DFT (PBEsol) run on Ba2SnGeO6 (space group P4/mmm) finished: lattice constant a = 4.038 Å, lattice constant c = 8.009 Å, density = 7.147 g/cm³, mean distance to the nearest neighbour = 2.131 Å
DFT (r2SCAN) run on KNaCu2TeSe (space group P-3m1) finished: lattice constant a = 4.290 Å, lattice constant c = 18.09 Å, density = 4.556 g/cm³, mean distance to the nearest neighbour = 2.754 Å, shortest distance from Te to its first shell of neighbours = 2.478 Å, longest distance from Te to its first shell of neighbours = 2.478 Å
DFT (r2SCAN) run on Ti3Pt2NiSi3 (space group P3m1), under uniaxial strain of +2% in the [11-20] direction finished: lattice constant a = 4.079 Å, lattice constant c = 9.958 Å, density = 7.730 g/cm³, mean distance to the nearest neighbour = 2.454 Å, shortest distance from Ni to its first shell of neighbours = 2.374 Å, longest distance from Ni to its first shell of neighbours = 2.503 Å
DFT (r2SCAN) run on Ba2MgAgAl4 (space group C2/m) finished: lattice constant a = 12.81 Å, lattice constant b = 4.536 Å, lattice constant c = 8.067 Å, density = 3.746 g/cm³, mean distance to the nearest neighbour = 2.909 Å, β of the conventional cell = 103.3 °
DFT (r2SCAN) run on Al6N3P2As (space group Pmm2), at 8 GPa finished: lattice constant a = 3.062 Å, lattice constant b = 4.648 Å, lattice constant c = 9.899 Å, density = 4.016 g/cm³, mean distance to the nearest neighbour = 2.115 Å, shortest distance from Al to its first shell of neighbours = 1.952 Å
r²SCAN+rVV10 run on W3Se2Te4 (space group P3m1), under uniaxial strain of -0.8% in the [1-100] direction finished: lattice constant a = 3.438 Å, lattice constant c = 21.56 Å, density = 9.135 g/cm³, mean distance to the nearest neighbour = 2.658 Å, shortest distance from Se to its first shell of neighbours = 2.561 Å, longest distance from Se to its first shell of neighbours = 2.569 Å
DFT (r2SCAN) run on BaRa2Al3Si3H3 (space group R3) finished: lattice constant a = 7.528 Å, lattice constant c = 16.21 Å, density = 4.744 g/cm³, mean distance to the nearest neighbour = 2.152 Å
DFT (r2SCAN) run on orthorhombic antiperovskite Ba3GeO finished: lattice constant a = 7.638 Å, lattice constant b = 10.76 Å, lattice constant c = 7.546 Å, density = 5.361 g/cm³, mean distance to the nearest neighbour = 2.857 Å, shortest distance from O to its first shell of neighbours = 2.742 Å; vs experiment: a = 7.592, b = 10.732, c = 7.559 Å (orthorhombic inverse perovskite, ceramic, 300 K, powder XRD, on the paper's own axes)
DFT (PBEsol) run on Sc2Fe2CoAl (space group C2/m), (100) plane strained biaxially by +2% finished: lattice constant a = 8.496 Å, lattice constant b = 5.015 Å, lattice constant c = 4.999 Å, density = 5.529 g/cm³, mean distance to the nearest neighbour = 2.590 Å, shortest distance from Co to its first shell of neighbours = 2.466 Å
DFT (r2SCAN) run on In8AlGaAs10 (space group Cm), +2% uniaxial strain along [010] finished: lattice constant a = 7.318 Å, lattice constant b = 21.71 Å, lattice constant c = 7.318 Å, density = 5.329 g/cm³, mean distance to the nearest neighbour = 2.573 Å, shortest distance from As to its first shell of neighbours = 2.473 Å
DFT (r2SCAN) run on AgHgSI (space group Pmma) finished: lattice constant a = 10.30 Å, lattice constant b = 4.656 Å, lattice constant c = 9.971 Å, density = 6.496 g/cm³, mean distance to the nearest neighbour = 2.585 Å, shortest distance from S to its first shell of neighbours = 2.404 Å; vs experiment: a = 10.159, b = 4.647, c = 9.849 Å (on the paper's own axes); AgHgSI (high-temperature orthorhombic): density = 6.67 g/cm³ (directly measured density)
hybrid DFT (HSE06) run on Cd3Be5S4Se4 (space group P3m1), pressurized to 8 GPa finished: lattice constant a = 3.615 Å, lattice constant c = 25.09 Å, density = 4.833 g/cm³, mean distance to the nearest neighbour = 2.195 Å, shortest distance from Be to its first shell of neighbours = 2.014 Å, longest distance from Be to its first shell of neighbours = 2.203 Å